Simulation summary

| formula | symmetry | system | theory | volume [Å³ per atom] | expt. |
|---|---|---|---|---|---|
| SiO2 | P6222 | -0.5% biaxial strain in the (0001) plane | Vashishta (force field) | 13.2 | unstrained SiO2 (P6222): volume 13.23 Å³/atom (diffraction) |
| orthorhombic WVO₄ | Cmmm | +2.4% uniaxial strain parallel to [100] | WC | 10.6 | - |